Formula  Space group  Case  Functional  Remark  Result  observed
monoclinic RuPSe  P21/c, #14  at 3 GPa  DFT (r2SCAN)  -  unit-cell edge length a 5.900 angstrom; b-axis length 5.918 angstrom; cell length c 5.983 angstrom; D_calc 7.242 g cm⁻³; average nearest-neighbor distance 2.378 angstrom; shortest center-to-vertex distance in the Se coordination polyhedron 2.378 angstrom  RuPSe (arsenopyrite type, P21/c) at ambient pressure: density 7.14 g/cm³ (298 K, X-ray density)
cubic Mg6HfO8  Fm-3m, #225  -  DFT-PBEsol  -  calculated Eg^dir 4.349 eV  -
rhombohedral VSnO2  R-3m, #166  -  LDA+U  -  density of states within about 0.2 eV of the Fermi energy 0.102 states/eV per atom; spin polarization P close to the Fermi level 9.73 %; highest spin magnetic moment among all atomic sites 1.849 μB  -
orthorhombic Pd4AuCuSn2  Amm2, #38  -  DFT (r2SCAN)  -  density of states within about 0.2 eV of the Fermi energy 0.422 states/eV per atom  -
YScC  P2/m  -  PET-MAD-S 1.6 (machine-learned potential)  -  V/N 20 Å3/atom  -
trigonal Cd6S3Se2Te  P31m, #157  -  DFT (r2SCAN)  -  calculated electronic band gap 1.0 eV  -
rhombohedral HgZnSSe  R3m, #160  ε_biax = -0.5% in the (0001) plane  PET-OMAD-S (machine-learned potential)  -  minimum optical phonon frequency ω_min at the Γ point (imaginary modes negative) 21.07 cm⁻¹  -
rhombohedral B4Al3Sb4As3  R3m, #160  -  MACE-MPA-0 (machine-learned potential)  -  C44 31.87 GPa; Hill-averaged Poisson ratio 0.320; calculated Vickers hardness (empirical relation) 5.189 GPa; polycrystalline longitudinal elastic wave velocity vl 5.192 km/s; transverse wave speed cT in a polycrystalline solid 2.672 km/s; θD from elastic constants 325.0 K  -
Cs2NaAlF6  Fm-3m  -  DFT (r2SCAN)  -  V/N 16 Å3/atom  Cs2NaAlF6 (R-3m): volume 16.46 Å³/atom (diffraction)
TiRuCN  P-3m1  -  AM05  -  density of states within about 0.2 eV of the Fermi energy 0.645 states/eV per atom  -
trigonal ordered Mg0.5Hg0.5Te  P3m1, #156  -  PET-MAD-S 1.6 (machine-learned potential)  -  V/N 35 Å3/atom  -
ZnMoN2  P63/mmc  +1% biaxial strain in the (0001) plane, other dimensions held  HSE12  -  calculated electronic band gap 1.2 eV  -
rhombohedral InGa6P7  R3m, #160  -  DFT-PBEsol  -  minimum optical phonon frequency ω_min at the Γ point (imaginary modes negative) 39.91 cm⁻¹  -
BeSnPAs  Cc  -  DFT-PBEsol  doubtful  ε(0) 14  -
tetragonal RbCsMgBrCl3  I4mm, #107  under biaxial strain of +3% in the (001) plane, other dimensions fixed  PET-OMAD-S (machine-learned potential)  without LO-TO splitting  maximum zone-center phonon frequency (no LO-TO splitting) 285 cm⁻¹  -
eta-AuSn4  Ccce, #68  +1.6% uniaxial strain parallel to [001]  r²SCAN+SOC  -  density of states within about 0.2 eV of the Fermi energy 0.418 states/eV per atom; energy relative to the unstrained structure 1.489 meV/atom; uniaxial normal stress (compression negative) 1.159 GPa  -
rhombohedral Pb2CdSnSe4  R3m, #160  -  AM05  without LO-TO splitting  maximum zone-center phonon frequency (no LO-TO splitting) 158 cm⁻¹  -
GaP  P-6m2  -  PET-OMAD-S (machine-learned potential)  -  V/N 17 Å3/atom  GaP (F-43m): volume 20.24 Å³/atom (diffraction)
calcium ferrite-type SrIn2O4  -  -  DFT (r2SCAN)  -  unit-cell edge length a 9.847 angstrom; b-axis length 3.275 angstrom; cell length c 11.54 angstrom; D_calc 6.806 g cm⁻³; average nearest-neighbor distance 2.225 angstrom; shortest center-to-vertex distance in the Sr coordination polyhedron 2.543 angstrom  a = 9.809, b = 3.265, c = 11.449 Å (diffraction, on the paper's own axes)
Au2ZnGeSe4  I-42m  -  r²SCAN+SOC  -  density of states within about 0.2 eV of the Fermi energy 0.050 states/eV per atom  -
orthorhombic Zn4SSe2Te  Pmm2, #25  -  DFT (LDA)  -  effective mass of electrons 0.10 m0  -
rhombohedral In3AlP3Sb  R3m, #160  -  hybrid DFT (HSE06)  -  calculated electronic band gap 0.2 eV  -
tetragonal MgLaSn2  P4/mmm, #123  -  DFT (LDA)  doubtful  ⟨vF⟩ 6.027 10⁵ m/s  -
orthorhombic Pt2CuGe  Cmmm, #65  -  DFT (r2SCAN)  without LO-TO splitting  maximum zone-center phonon frequency (no LO-TO splitting) 212 cm⁻¹  -